| Crystal | Symmetry | System | measured | Method | Remark | Cell volume per atom [Å³/atom] |
|---|---|---|---|---|---|---|
| Pt3Hg | Pm-3m | under biaxial strain of +1.6% in the (111) plane | - | DFT (LDA) | - | 15.8 |
| KNaGeAs2 | Ima2 | - | - | PET-OMAD-S+D3(BJ) (machine-learned potential) | - | 26.0 |
| tetragonal calcium titanate | I4/mcm | under biaxial strain of +2.4% in the (001) plane | unstrained CaTiO3 (I4/mcm): volume 11.76 Å³/atom (298 K, diffraction) | DFT-PBE | - | 11.9 |
| Li2BiNbO6 | P4/m | - | - | DFT-r2SCAN | - | 12.0 |
| TiTaCo3Al3 | Pmm2 | - | - | DFT-r2SCAN | - | 13.4 |
| K2PdC2 | P-3m1 | under biaxial strain of -2.25% in the (10-10) plane | - | DFT-PBEsol | - | 23.0 |
| cubic double perovskite Cs2NaBiI6 | - | under biaxial strain of +0.75% in the (111) plane | - | DFT-PBE | - | 49.4 |
| Y2ZrSiO7 | Cm | - | - | MACE-MPA-0 (machine-learned potential) | - | 15.1 |
| Sc2BAlN4 | P4/mmm | - | - | DFT-PBEsol | - | 9.6 |
| Al3SbAs2 | I-4m2 | - | - | r2SCAN+rVV10 | - | 24.8 |
| LaYTi2O6 | Pm | - | - | DFT-PBE | - | 13.2 |
| SMoO6 | P42_12 | - | SMoO6 (C2/c): volume 14.02 Å³/atom (diffraction) | DFT (LDA) | - | 12.4 |
| RuRhGa2 | P4/mmm | - | - | DFT-PBE | - | 13.9 |
| W3Mo | P2/m | +1.5% axial strain in the [100] direction | - | EAM (force field) | - | 16.0 |
| orthorhombic germanium monosulfide | Pnma | - | volume 20.48 Å³/atom (diffraction) | rVV10 | - | 22.2 |
| NbVN2 | Cm | - | - | DFT-r2SCAN | - | 9.7 |
| Sc6NiTe2 | P-62m | -0.8% axial strain in the [11-20] direction | - | DFT (LDA) | - | 20.2 |
| SnGeSi2O8 | C2 | -1.6% axial strain in the [100] direction | - | rigid-ion Morse (force field) | - | 19.0 |
| TaMo | R-3m | under biaxial strain of +1.5% in the (0001) plane | - | PET-OMAD-S (machine-learned potential) | - | 16.6 |
| TaVMoO8 | Cm | under biaxial strain of -1.5% in the (100) plane | - | DFT-r2SCAN | - | 13.1 |
| B1 tantalum carbide | - | - | volume 11.04 Å³/atom (diffraction) | optB86b-vdW | - | 11.1 |
| AgAlSb4O12 | P2/m | - | - | PET-OMat-S (machine-learned potential) | - | 12.3 |
| Ta5Nb3C8 | R3m | -0.75% axial strain in the [0001] direction | - | PET-OMAD-S (machine-learned potential) | - | 10.9 |
| CuWN2 | P6_3/mmc | - | - | PET-OMat-S (machine-learned potential) | - | 10.2 |
| zinc-blende CdS | F-43m | - | volume 24.81 Å³/atom (diffraction) | DFT-r2SCAN | - | 25.5 |
| CoNiGeSi | Pmm2 | under biaxial strain of -2.4% in the (010) plane | - | DFT-PBEsol | - | 11.6 |
| Cs4Au6S5 | P31m | under biaxial strain of +1.5% in the (0001) plane | unstrained Cs4Au6S5 (P31m): volume 32.04 Å³/atom (diffraction) | PBEsol+D3(BJ) | doubtful: it relaxed to a cell whose proportions differ from the given one's by over 8% | 27.3 |
| ScPt3B | Pm-3m | - | - | DFT-PBE | - | 15.4 |
| MnFeNi | P3m1 | - | - | MEAM (force field) | - | 11.7 |
| AgBiSeTe | R3m | +2.4% biaxial strain in the (11-20) plane | - | revPBE+D3(BJ) | - | 31.6 |
| Nb4VS8 | P6_3/mmc | - | - | MACE-MPA-0 (machine-learned potential) | - | 18.1 |
| HfNbSi2O8 | P2 | -3.6% uniaxial strain along [100] | - | DFT-PBE | - | 10.9 |